Simulation summary

compound & symmetry & theory & result & measured \\
\hline
BeP2 & I41/amd, #141 & r²SCAN+rVV10 & D_calc 2.52 g/cm^3; decomposition energy (negative if stable) 61 meV/atom; cohesion energy 4.00 eV per atom & BeP2 (phase not stated): density 2.49 g/cm³ \\
Ti3N4 & Pm-3m, #221 & r2SCAN & magnetization M 0.1 μB per atom & - \\
Na2Li2Sr2CaSi2N6 & Cm & an estimate of Ce³⁺'s light (PBEsol ΔSCF and a learned potential's force constants) & estimated Ce³⁺ Stokes shift 0.37 eV; estimated FWHM of each of the two Ce³⁺ emission bands at 300 K 245 meV & - \\
LiMg6V6O13 & R-3, #148 & r2SCAN & theoretical band gap 0.3 eV & - \\